First-principles data

FeMgLiO3 [Imm2] | PET-OMat-S (machine-learned potential) | V/N: 9.4 Å3/atom
delafossite CuLaO2 [R-3m], -1.6% biaxial strain in the (10-10) plane | r2SCAN | V/N: 17.8 Å3/atom; vs measured: unstrained CuLaO2 (R-3m): volume = 18.10 Å³/atom (diffraction)
PbPt6Ta [Amm2], -1% biaxial strain in the (100) plane | PBEsol | V/N: 16.1 Å3/atom
Al2HgO4 [P-42m] | B3PW91 | V/N: 13.6 Å3/atom
IrErSi3 [I4mm], +1.6% uniaxial strain along [001] | SevenNet-l3i5 (machine-learned potential) | V/N: 17.2 Å3/atom
Pd6MnSc [P4/mmm] | LDA | V/N: 14.3 Å3/atom
Zr2Hf2CN3 [P3m1], at 1.5 GPa | PBEsol | V/N: 11.7 Å3/atom
MgBaTe2 [P4/mmm] | PBEsol | V/N: 35.4 Å3/atom
In2PdNi [Pmm2] | PBEsol | V/N: 16.1 Å3/atom
antiperovskite Sr3GeO [Pnma], +2.4% uniaxial strain along [010] | PBEsol | V/N: 25.6 Å3/atom; vs measured: unstrained Sr3GeO (Pnma): volume = 25.73 Å³/atom (diffraction)
Ru2PtTi [P21/m] | r2SCAN | V/N: 14.4 Å3/atom
Tl3Al9N2 [P-3m1] | PBEsol | V/N: 18.1 Å3/atom